Calculated properties

At the DFT (PBEsol) level, GeO₂ (germanium dioxide) (space group P6₂22) (at the lattice parameters of TiO₂) shows a static permittivity of 7.1. Measurements on unstrained GeO2 (P42/mnm) find a static permittivity of 14.5 (single crystal, in the basal plane, infrared reflectance).

According to DFT (r2SCAN), In1 P1 S4 (space group I4̄) (under biaxial strain of -0.75% in the (100) plane) has a static permittivity of 8.5.

According to DFT (r2SCAN), 2H-CuGaO2 (space group P63/mmc) (+2% biaxial strain in the (0001) plane, other dimensions held) has a static permittivity of 10.3.

According to DFT (PBE), willemite-II Si3N4 (space group I-43d) (+2.25% shear strain between [001] and [110]) has a static permittivity of 9.4. As measured, unstrained Si3N4 (amorphous) has a static permittivity of 7.5.

At the DFT (PBEsol) level, In1 O3 Sc1 (space group R3m) shows a static permittivity of 15.6.

At the DFT (PBEsol) level, Ge2 Hf1 O8 Zr1 (space group I4̄m2) (-4.5% biaxial (001) strain at constant perpendicular cell length) shows a static permittivity of 14.2.

According to DFT (PBEsol), In1 N2 Sc1 (space group R3̄m) has a static permittivity of 42.6.

At the DFT (PBEsol) level, α-quartz BeF2 (space group P3121) (+1.5% biaxial strain in the (0001) plane, other dimensions held) shows a static permittivity of 3.5.

According to DFT (PBEsol), ZrHfO4 (space group I-4m2) (-1.5% biaxial strain in the (001) plane) has a static permittivity of 13.0. When Hf0.5Zr0.5O2 (ferroelectric orthorhombic, Pca21) is measured, the static permittivity is 40 (film, 10 nm, C-V measurement).

According to DFT (r2SCAN), In1 N3 Sc2 (space group P3̄m1) has a static permittivity of 41.5.

At the DFT (r2SCAN) level, Al2 In1 N4 Sc1 (space group P3m1) (under biaxial strain of -3% in the (101̄0) plane) shows a static permittivity of 10.4.

According to DFT (LDA), HfO₂ (hafnium oxide) (space group P4₂/nmc) (under biaxial strain of +0.75% in the (001) plane) has a static permittivity of 58.0. Experimentally, unstrained HfO2 (phase not stated) has a static permittivity of 25 (bulk value).